- RePt5 [P-62m]: PBEsol density of states within about 0.2 eV of the Fermi level 1.226 states/eV per atom
- La2InTe [Cmcm]: PBEsol volume 32 Å³/atom
- wurtzite zinc sulfide [P63mc], +2.4% shear strain between [1-100] and [11-20]: r2SCAN+D3(BJ) mean electron effective mass 0.20 m_e; vs measured: unstrained ZnS (P63mc): electron mass 0.28 m_e (experimental value quoted from Madelung's 1992 compilation)
- Zr2B3 [Cmcm]: optB86b-vdW density of states within about 0.2 eV of the Fermi level 0.393 states/eV per atom
- ScAgZnAl [F-43m]: MACE-MPA-0 (machine-learned potential) formation energy -0.3 eV/atom
- VNi2Ge [I4/mmm]: LDA density of states within about 0.2 eV of the Fermi level 1.134 states/eV per atom, mean Fermi velocity 1.715 10⁵ m/s, spin polarisation near the Fermi level 32.29 %, largest spin moment on one atom 0.516 μB
- MoMnIrGe [F-43m]: rev-vdW-DF2 (remark: doubtful) formation energy -0.2 eV/atom
- Cd3Zn3Se5Te [P3m1]: HSE06 formation energy -0.7 eV/atom
- Sc2Pd2Pb [P4/mbm]: HSE06 (remark: doubtful) density of states within about 0.2 eV of the Fermi level 0.357 states/eV per atom
- W3CrO12 [Cm], +2% biaxial strain in the (001) plane: r2SCAN volume 14 Å³/atom
- Rh5Ag3 [Pmm2]: PBEsol formation energy 0.3 eV/atom
- MgHf4N5 [I4/m]: WC density of states within about 0.2 eV of the Fermi level 0.204 states/eV per atom
- Li2TeCl6 [P-31m], P-31m order with 67% unlike pairs: r2SCAN+D3(BJ) volume 23 Å³/atom
- ScZrRuIn [P4mm]: HSE06 volume 19 Å³/atom
- Nb2Co3Al3 [P4mm], +2.25% uniaxial strain along [110]: PBEsol density of states within about 0.2 eV of the Fermi level 0.708 states/eV per atom, energy relative to the unstrained cell 5.174 meV/atom, uniaxial stress, positive in tension 5.596 GPa
- Nb2MoS2Se4 [P3m1]: HSE06+D3(BJ) density of states within about 0.2 eV of the Fermi level 0.381 states/eV per atom
- PtAs2O2 [R-3m]: HSE06 theoretical band gap 0.0 eV
- TiPt7 [I4/mmm]: EAM (force field) volume 15 Å³/atom
- C2H4N2O2 [P21/c], at 3 GPa: r2SCAN+D3(BJ) volume 8 Å³/atom; vs measured: C2H4N2O2 (P21/c) at ambient pressure: volume 9.30 Å³/atom (diffraction)
- Cd5Mg2Te7 [R3m]: HSE06 density 5.119 g/cm³, mean distance to the nearest neighbour 2.821 Å, lattice constant a 4.623 Å, lattice constant c 79.09 Å, mean distance from the Mg site to its 4 nearest neighbours 2.805 Å
- AmI2 [P21/c]: EV93 net magnetic moment 2.3 μB/atom
- Al6N5P [R3]: PBEsol hole mass (harmonic mean over directions) 0.867 m_e, shear modulus (Hill average) 92.75 GPa, Young's modulus (Hill average) 234.9 GPa, elastic constant C11 310.5 GPa, elastic constant C12 119.5 GPa
- γ-uranium: vdW-DF2 volume 24 Å³/atom; vs measured: volume 22.22 Å³/atom (diffraction)
- CrMn2Pt [Fm-3m]: LDA (VWN) (remark: doubtful) net magnetic moment 1.3 μB/atom
- Ba4PBiSe [I4mm]: PBEsol+D3(BJ) theoretical band gap 0.2 eV
- GeTiO3 [P4mm], at 16 GPa: PBEsol hole mass (harmonic mean over directions) 0.497 m_e
- Zr2PtNi [P21/m]: PET-OMat-S (machine-learned potential) (remark: without LO-TO splitting) highest zone-center phonon frequency 200 cm-1
- CsRbO8BrCl [R3m]: r2SCAN volume 19 Å³/atom
- Rh4NiCu [P3m1], -2.4% uniaxial strain along [0001]: vdW-DF-cx net magnetic moment 0.2 μB/atom
- Ca2Ir4CdSi3 [P-4m2]: N12-SX theoretical band gap 0.0 eV
- C2N2S4 [P21/c]: optB88-vdW theoretical band gap 2.7 eV
- MnLi2SiTe4 [I-42m]: r2SCANh largest spin moment on one atom 4.415 μB